Calculated properties

Compound	Space group	Case	Theory	Remark	Result	experimental value
trigonal Zr₃TiBi₂As₂	P3m1, trigonal	-	DFT-r2SCAN	-	average volume per atom 22.3 Å³/atom	-
hexagonal NaLa₂C₃O₉F	P6̄m2, hexagonal	-	DFT-r2SCAN	-	total (electronic + ionic) dielectric constant 9.9	-
cubic BaAl	Pm3̄m, cubic	-	DFT (LDA)	-	average volume per atom 32.5 Å³/atom	-
1T-PtSe₂	P3̄m1, trigonal	-	r²SCAN+rVV10	-	average volume per atom 21.2 Å³/atom	volume 20.18 Å³/atom (diffraction)
Ti4SiSn	C2/m	on the lattice of Ti4AlSn	DFT-HSE06	-	calculated bandgap 0.00 eV	-
monoclinic Ni₃Cu₂Pt	C2/m, monoclinic	-	DFT-HSE06	-	density of states within about 0.4 eV of the Fermi energy 0.289 states/eV per atom; spin polarisation near the Fermi level -14.60 %; maximum spin magnetic moment on a single atom 0.995 Bohr magnetons	-
ScNi4Au	F-43m	+3.6% uniaxial strain along [111]	DFT-HSE06	-	density of states within about 0.2 eV of the Fermi energy 0.452 states/eV per atom; energy difference ΔE with respect to the unstrained lattice 11.11 meV/atom; uniaxial stress (tension positive) 7.500 GPa	-
monoclinic B₂Al₂PAs₃	Cm, monoclinic	-	DFT-PBEsol	-	hole effective mass (harmonic mean over directions) 0.309 m0; G_Hill 62.69 GPa; isotropic Young's modulus in the Voigt–Reuss–Hill (VRH) scheme 154.2 GPa; Poisson's ratio (Voigt–Reuss–Hill average) 0.230; Vickers hardness (empirical model) 9.466 GPa	-
Sc2SSe2	Immm	+1.5% biaxial strain in the (001) plane	DFT-r2SCAN	-	first-shell S bond distance (max.) 2.617 Å; strain perpendicular to the (001) plane -0.909 %	-
hexagonal PdAlO₂	P6₃/mmc, hexagonal	-	SevenNet-l3i5 (machine-learned potential)	without LO-TO splitting	highest Γ-point phonon frequency 755 cm^-1	-
monoclinic Ag₂CO₃	P2₁/m, monoclinic	pressure: 2.5 GPa	DFT-HSE06	-	calculated smallest direct gap 2.776 eV	-
monoclinic TaBiO₅	C2/c, monoclinic	-	r²SCAN+D3(BJ)	-	hole effective mass (harmonic mean over directions) 2.459 m0	-
rhombohedral InSiP	R3m, rhombohedral	-	MACE-MPA-0 (machine-learned potential)	-	C44 24.64 GPa; Poisson's ratio (Voigt–Reuss–Hill average) 0.314; Vickers hardness (empirical model) 4.300 GPa; polycrystalline P-wave velocity 5.192 km s⁻¹; polycrystalline transverse sound velocity 2.704 km s⁻¹; Debye temperature from elastic constants 309.3 K	-
orthorhombic MgCuZn₃O₅	Imm2, orthorhombic	-	SevenNet-l3i5 (machine-learned potential)	-	lowest zone-centre optic mode frequency (negative when imaginary) 76.07 cm^-1	-
TiHfCAs	P63mc	-	r²SCAN-L	-	enthalpy of formation -1.00 eV atom⁻¹	-
tetragonal TiCu₃	P4/mmm, tetragonal	-	BEEF-vdW	-	enthalpy of formation -0.01 eV atom⁻¹	-